First-principles data

With AM05, we obtain for orthorhombic perovskite barium metaplumbate a theoretical bandgap of 0.18 eV.
Calculations on ordered Pb4CdS2.5Te2.5 (Cm, #8) (+2% uniaxial strain along [100]) with HSE06@PBE yield a theoretical bandgap of 1.30 eV.
Calculations on ordered Cs0.5Rb1.5Se3 (Cm, #8) (-4.5% biaxial strain in the (001) plane) with LDA yield a theoretical bandgap of 0.52 eV.
Experimentally, unstrained SrSe (NaCl structure, Fm-3m) has a band gap of 3.81 eV (2 K, indirect, X-Gamma). Calculations on B1 strontium selenide (+2% biaxial strain in the (001) plane) with GW (G₀W₀@PBE) yield a theoretical bandgap of 3.51 eV.
Calculations on ordered In0.5Ga0.25Al0.25N (P3m1, #156) with LDA yield a theoretical bandgap of 0.54 eV.
With PBEsol, we obtain for AgB2NaTe4 (I422, #97) a theoretical bandgap of 0.00 eV.
Experiment gives ZrS (NaCl type, Fm-3m) a band gap of 0 eV (a metal, no gap). Calculations on ZrS (zirconium monosulfide) (P4/nmm, #129) with r2SCAN yield a theoretical bandgap of 0.00 eV.
As measured, BaZrO3 (Pm-3m) has a band gap of 5.0 eV (perovskite, powder, optical spectroscopy). Calculations on cubic barium zirconate (Pm-3m, #221) with GW (G₀W₀@LDA) yield a theoretical bandgap of 4.75 eV.
With HSE06, we obtain for ordered Ba0.5Sr0.5F2 (P4/mmm, #123) (-1% biaxial strain in the (100) plane) a theoretical bandgap of 8.46 eV.
Measurements on SiC (2H, P63mc) at ambient pressure find a band gap of 3.2 eV. With GFN1-xTB (tight binding), we obtain for SiC (silicon carbide) (P63/mmc, #194) (at 4 GPa) a theoretical bandgap of 0.60 eV.
Calculations on ordered PbGe0.5Si2.5 (Cm, #8) (on the lattice of Sn2GeSi5) with LAK (remark: doubtful: so small a gap may close between the k-points) yield a theoretical bandgap of 0.06 eV.
Calculations on cubic RbCdF3 (Pm-3m) with WC yield a theoretical bandgap of 3.02 eV.